Formula; Symmetry; System; Functional; Remark; Result; experiment
Ba2ThS4; Pbam; -; HSE06 hybrid DFT; -; "theoretical E_g^dir 3.42 eV; bandgap calculated with spin–orbit coupling (SOC) 3.37 eV"; -
CdGa4Sb4S; R3m; -; HSE06+D3; -; volume 27.1 Å³/atom; -
La2MgGeO6; P2_1/c; -; HSE06 hybrid DFT; -; theoretical bandgap energy 5.92 eV; -
Lu7ZrW8O32; P1; -; r2SCAN+U; -; magnetic moment per atom 0.10 μB/atom; -
V2Mo2O11; R-3m; -; r2SCAN+U; -; formation enthalpy -1.98 eV atom⁻¹; -
CaPd2Cu3; P6/mmm; (20-21) surface; r2SCAN meta-GGA; -; surface energy 1.39 J/m²; -
CaSn4Te5; I4/mmm; -; rev-vdW-DF2; -; volume 32.4 Å³/atom; -
C4H6O2N4; Cmcm; -; r2SCAN+rVV10; -; volume 8.5 Å³/atom; volume = 9.20 Å³/atom (299 K, diffraction)
Ta4W; I4/m; (310) surface; DFT (PBEsol); -; WF 4.85 eV; -
ZnZrNb2O8; C2/c; -; r2SCAN meta-GGA; -; formation enthalpy -2.92 eV atom⁻¹; -
PZT 40/60; Cm; -; r2SCAN meta-GGA; -; formation enthalpy -2.60 eV atom⁻¹; -
CsZnP; P63/mmc; -; r2SCAN meta-GGA; -; formation enthalpy -0.54 eV atom⁻¹; -
CdO; Fm-3m; -; HSE06 hybrid DFT; -; theoretical E_g^dir 2.27 eV; smallest direct gap = 2.28 eV (100 K, thermoreflectance)
o'-phosphoric anhydride; Pnma; -; r2SCAN+rVV10; -; incompressibility 49 GPa; P2O5 (amorphous): bulk modulus = 24.8 GPa (293 K)
AgCd2GaSe2S2; Fmm2; -; HSE06 hybrid DFT; -; "theoretical E_g^dir 1.80 eV; bandgap calculated with spin–orbit coupling (SOC) 1.75 eV"; -
Pt15IrSe16; Fmmm; -; r2SCAN meta-GGA; -; magnetic moment per atom 0.00 μB/atom; -
BaRh; P-3m1; -; r2SCAN meta-GGA; -; volume 38.5 Å³/atom; -
Y3InN; Pm-3m; (211) surface; r2SCAN+rVV10; -; WF 2.95 eV; -
CrSeCl; Pmmn; -; r2SCAN+rVV10; the magnetic order is undecided; magnetic moment per atom 1.00 μB/atom; -
Sc3Zr2Sb3; P6_3/mcm; -; r2SCAN meta-GGA; -; formation enthalpy -0.92 eV atom⁻¹; -
MgHgZn2Se4; I-42m; -; r2SCAN+rVV10; -; incompressibility 59 GPa; -
ErCuGe; P63mc; (10-12) surface; r2SCAN meta-GGA; -; surface energy 1.40 J/m²; -
Y2Ni3Zn; R-3m; -; r2SCAN meta-GGA; -; formation enthalpy -0.35 eV atom⁻¹; -
Pb2Bi2Po2S3; P-3m1; -; r2SCAN with spin-orbit coupling; -; E_inv (r2SCAN, negative for inverted bands) -0.58 eV; -